The neutral magnesium vacancy (site 3 of 3) in magnesium indium aluminum oxide Mg3InAlO6 in No. 160 (33-atom cell) was studied in TPSS, where its computed widest band gap in the vicinity of the Fermi level equals 2.372 eV and its computed gap between the highest occupied and lowest unoccupied levels equals 0.000 eV.

Zn substituting for Ga in InGa4P5 in I-4 (1 in 12) was studied in HSE06 hybrid DFT, where its computed widest band gap in the vicinity of the Fermi level equals 2.207 eV and its computed gap between the highest occupied and lowest unoccupied levels equals 0.000 eV.

Selenium substituting for arsenic in Ga4PAs2Sb in No. 111 (1 in 8) was studied in LAK, where its computed widest band gap in the vicinity of the Fermi level equals 0.812 eV and its computed gap between the highest occupied and lowest unoccupied levels equals 0.000 eV.

Tellurium substituting for zinc (site 2 of 3) in zinc molybdenum oxide Zn3Mo2O9 in No. 11 (1 in 6) was studied in HSE06 hybrid DFT, where its computed widest band gap in the vicinity of the Fermi level equals 2.194 eV and its computed gap between the highest occupied and lowest unoccupied levels equals 2.194 eV.

Within r2SCAN+rVV10, a neutral copper interstitial in MnAt2 in No. 12 (36-atom cell) is found to have a computed widest band gap in the vicinity of the Fermi level of 1.514 eV and a computed gap between the highest occupied and lowest unoccupied levels of 0.000 eV.

Within HSE06 hybrid DFT, the neutral selenium vacancy (next to 1 Hf and 2 Zr) in a sheet of Hf2ZrS4Se2 (27-atom cell) is found to have a computed widest band gap in the vicinity of the Fermi level of 1.449 eV and a largest on-site spin moment of 0.462 μ_B.

Within HSE06 hybrid DFT, Ge5Si in No. 5 is found to have a computed widest band gap in the vicinity of the Fermi level of 1.114 eV and a computed gap between the highest occupied and lowest unoccupied levels of 1.114 eV.

Experimentally, undoped Hg3AsS4Br (P63mc) has a band gap of 2.43 eV (optical absorption). Within DFT (PBEsol), bismuth substituting for mercury in Hg3AsS4Br in No. 186 (1 in 12) is found to have a computed widest band gap in the vicinity of the Fermi level of 1.135 eV and a computed gap between the highest occupied and lowest unoccupied levels of 0.000 eV.

In the lab, GaN (P63mc) shows a band gap of 3.45 eV (298 K, direct). gallium(III) nitride was studied in DSH, where its computed widest band gap in the vicinity of the Fermi level equals 3.696 eV and its computed gap between the highest occupied and lowest unoccupied levels equals 3.696 eV.

Within r2SCAN+rVV10, the neutral chlorine self-interstitial in sodium cadmium tin chloride Na2CdSnCl6 in No. 146 (40-atom cell) is found to have a computed widest band gap in the vicinity of the Fermi level of 2.851 eV and a computed gap between the highest occupied and lowest unoccupied levels of 0.000 eV.

Measurements on undoped MgSiAs2 (I-42d) find a band gap of 1.83 eV. Gold substituting for silicon in chalcopyrite magnesium silicon arsenide in No. 122 (10% Au) was studied in DSH (remark: doubtful), where its computed widest band gap in the vicinity of the Fermi level equals 0.949 eV, its total magnetic moment per cell equals 3 μ_B and its largest on-site spin moment equals 0.275 μ_B.

A neutral Sn vacancy in K2CaSnO4 in P2/m (32-atom cell) was studied in r2SCANh, where its computed widest band gap in the vicinity of the Fermi level equals 2.169 eV, its computed gap between the highest occupied and lowest unoccupied levels equals 0.503 eV, its total magnetic moment per cell equals 4 μ_B and its largest on-site spin moment equals 0.885 μ_B.